ZnGeO3 in R3m | vdW-DF-C09 | volume per atom 11.4 Å³/atom
Li<sub>2</sub>IrO<sub>3</sub> in C2/m, No. 12 | DFT-PBE | volume per atom 13.4 Å³/atom
TaPbSe<sub>2</sub> in P-6m2, No. 187, ε_[11-20] = -3%, uniaxial | DFT-r2SCAN | volume per atom 24.1 Å³/atom [measured: unstrained TaPbSe2 (P-6m2): volume = 23.96 Å³/atom (diffraction)]
Au<sub>4</sub>Ag<sub>2</sub>Pd<sub>3</sub>Sb<sub>3</sub> in P3m1, No. 156 | DFT-PBE | volume per atom 22.9 Å³/atom
HfSnS<sub>4</sub> in P-3m1, No. 164, biaxial ε<sub>∥</sub> = +0.8%, (0001) plane | PBE+D3(BJ) | volume per atom 22.3 Å³/atom
CdBi2 in I4122 | PET-OMAD-S (machine-learned potential) | volume per atom 33.4 Å³/atom
Mg<sub>3</sub>Mn<sub>4</sub>O<sub>7</sub> in Immm, No. 71 | DFT-PBEsol | volume per atom 10.0 Å³/atom
Li<sub>2</sub>AuAgSn<sub>2</sub> in P-6m2, No. 187, biaxial ε<sub>∥</sub> = -1%, (0001) plane | RPBE+D3 | volume per atom 19.5 Å³/atom
Fe3Mn4Pt in I4/mmm | DFT (LDA) | volume per atom 10.5 Å³/atom
In<sub>3</sub>GaP<sub>4</sub> in P-43m, No. 215 | DFT (LDA) | volume per atom 23.4 Å³/atom
Ca<sub>2</sub>SnZrO<sub>6</sub> in Fm-3m, No. 225 | rigid-ion Morse (force field) | volume per atom 13.5 Å³/atom
TiAl in Cmcm | DFT-PBE | volume per atom 16.5 Å³/atom
KAg<sub>3</sub>Mn<sub>4</sub>F<sub>12</sub> in Amm2, No. 38 | PBE+U | volume per atom 14.4 Å³/atom
Ba<sub>2</sub>SmPaO<sub>6</sub> in Fm-3m, No. 225 | MACE-MPA-0 (machine-learned potential) | volume per atom 18.1 Å³/atom
Hf<sub>3</sub>Ti<sub>4</sub>N<sub>7</sub> in R-3m, No. 166, at 16 GPa | DFT-PBE | volume per atom 10.0 Å³/atom
ThPdSn in F-43m, No. 216 | DFT (LDA) | volume per atom 24.7 Å³/atom
InGa<sub>2</sub>N<sub>3</sub> in P3m1, No. 156 | PET-OMAD-S (machine-learned potential) | volume per atom 12.7 Å³/atom
Ge<sub>3</sub>Si in P3m1, No. 156, biaxial ε<sub>∥</sub> = -0.75%, (0001) plane | PET-OMat-S (machine-learned potential) | volume per atom 22.6 Å³/atom
Ga<sub>5</sub>NAs<sub>4</sub> in R3m, No. 160 | DFT (LDA) | volume per atom 20.2 Å³/atom
In<sub>8</sub>TeS<sub>3</sub>Se<sub>4</sub> in P3m1, No. 156, ε_[1-100] = +2%, uniaxial | r²SCAN+D3(BJ) | volume per atom 29.4 Å³/atom
SiGe<sub>3</sub>O<sub>8</sub> in Immm, No. 71, biaxial ε<sub>∥</sub> = +1.5%, (001) plane | MACE-MPA-0 (machine-learned potential) | volume per atom 9.5 Å³/atom
MgSiO<sub>3</sub> in Cm, No. 8 | DFT-PBE | volume per atom 10.7 Å³/atom [measured: MgSiO3 (Pbca): volume = 10.41 Å³/atom (diffraction)]
Ti2NbN3 in I4/mmm, +1.2% biaxial strain in the (001) plane | DFT-PBEsol | volume per atom 9.9 Å³/atom
NaCsClI in P4/mmm, No. 123 | PET-OMAD-S (machine-learned potential) | volume per atom 42.5 Å³/atom
Nb<sub>6</sub>As<sub>5</sub>P in C2, No. 5, biaxial ε<sub>∥</sub> = +2%, (001) plane | DFT-PBE | volume per atom 18.0 Å³/atom
HfZrS<sub>4</sub> in Cmmm, No. 65, at 4 GPa | PET-MAD-S 1.6 (machine-learned potential) | volume per atom 22.0 Å³/atom
FeCo9 in Amm2, at 6 GPa | PET-OMat-S (machine-learned potential) | volume per atom 9.8 Å³/atom
MoCrSi2 in P21, -0.8% biaxial strain in the (100) plane | CHGNet 0.3.0 (machine-learned potential) | volume per atom 13.4 Å³/atom
willemite-II Si<sub>3</sub>N<sub>4</sub> | DFT-r2SCAN | volume per atom 9.6 Å³/atom [measured: Si3N4 (P63/m): volume = 10.40 Å³/atom (295 K, diffraction)]
kappa-Hf<sub>9</sub>W<sub>4</sub>S | MACE-MPA-0 (machine-learned potential) | volume per atom 19.9 Å³/atom
CeCuSnH in P-3m1 | DFT-PBE | volume per atom 17.9 Å³/atom
NbTi<sub>5</sub>C<sub>2</sub>N<sub>2</sub> in C2, No. 5, biaxial ε<sub>∥</sub> = +2%, (001) plane | DFT-r2SCAN | volume per atom 12.1 Å³/atom